At the hybrid DFT (HSE06) level, PtSi in P63/mmc (on the lattice of PtGe) shows a calculated band gap Eg of 0.00 eV. Measurements on unstrained PtSi (B31, Pnma) find a band gap of 0 eV (a metal, no gap).
At the HSE12s level, PuB12 in Fm-3m (+1% uniaxial strain along [001]) shows a calculated band gap Eg of 0.00 eV.
According to hybrid DFT (HSE06), FeSbSe in P21/c (+2.4% biaxial strain in the (001) plane, other dimensions held) has a calculated band gap Eg of 1.18 eV.
At the SCAN0 level, B8 magnesium telluride (uniaxial strain ∥ [1-100]: +1%, transverse dimensions constant) shows a calculated band gap Eg of 2.43 eV. In the lab, unstrained MgTe (F-43m) shows a band gap of 3.5 eV (quoted in the Experimental column of Table 1).
According to hybrid DFT (HSE06), SnRh₂Ba in P6₃/mmc, no. 194 (-1% (10-10) biaxial strain) has a calculated band gap Eg of 0.00 eV.
According to hybrid DFT (HSE06), SnMgLi₂S₄ in I-4, no. 82 has a calculated band gap Eg of 3.71 eV.
At the optB88-vdW level, ordered Ga₂CS₀.₅Se₀.₅ in I-4, no. 82 (same cell size and shape as Al₄C₂SSe) shows a calculated band gap Eg of 1.47 eV.
At the r²SCAN+rVV10 level, PtGeNiSi₃ in Pm, no. 6 shows a calculated band gap Eg of 0.00 eV.
At the hybrid DFT (HSE06) level, Lu₃O in P6₃/mcm, no. 193 (ε_biax = +1.6% in the (10-10) plane, all other strains zero) shows a calculated band gap Eg of 0.00 eV.
At the DFT (LDA) level, C2H6N4Se2 in P21/c (at 1.5 GPa) shows a calculated band gap Eg of 1.20 eV.
At the DFT (r2SCAN) level, ZnRu₃Si₂ in P4/mmm, no. 123 (at 12 GPa) shows a calculated band gap Eg of 0.00 eV.
According to hybrid DFT (HSE06), BiSc₂LiO₆ in R3, no. 146 (-2.25% (0001) biaxial strain) has a calculated band gap Eg of 4.08 eV.
At the hybrid DFT (HSE06) level, chalcopyrite silver indium telluride (+1% (100) biaxial strain) shows a calculated band gap Eg of 0.98 eV. In the lab, unstrained AgInTe2 (I-42d) shows a band gap of 1.04 eV.
According to optB88-vdW, Ta2Se3 in P21/m (+1.5% uniaxial strain along [100], other dimensions held) has a calculated band gap Eg of 0.00 eV.
At the hybrid DFT (HSE06) level, MgCd4Zn2Te7 in Imm2 (+2% uniaxial strain along [100], other dimensions held) shows a calculated band gap Eg of 1.70 eV.
At the DFT (LDA) level, ordered In₀.₅Ga₀.₂₅Al₀.₂₅N in Imm2, no. 44 shows a calculated band gap Eg of 0.43 eV.
At the AM05 level, In₄AgY₅ in P4/mmm, no. 123 shows a calculated band gap Eg of 0.00 eV.
According to PBEsol+DMFT, ZrCoSi in Pnma has a calculated band gap Eg of 0.00 eV.
At the PBEsol+D3(BJ) level, ordered MgTe₀.₂₅Se₀.₂₅S₂.₅ in P-1, no. 2 (at 2 GPa) shows a calculated band gap Eg of 0.00 eV.
According to optPBE-vdW, CoBaSe₂O₈ in R-3, no. 148 (up-up-down spin configuration) has a calculated band gap Eg of 0.71 eV.
According to DFT (r2SCAN), AuNa₄H₃ in Fmmm, no. 69 has a calculated band gap Eg of 1.71 eV.
According to PBEsol+SOC, SnCuU in P6₃/mmc, no. 194 has a calculated band gap Eg of 0.00 eV. In the lab, it shows a band gap of 0 eV (CaIn2 type, a metal, no gap).
According to hybrid DFT (HSE06), In₂CaPo₄ in I422, no. 97 has a calculated band gap Eg of 0.70 eV.
According to HSE06+D3, Ga₂Al₂In₂Te₅Se in Cm, no. 8 has a calculated band gap Eg of 1.76 eV.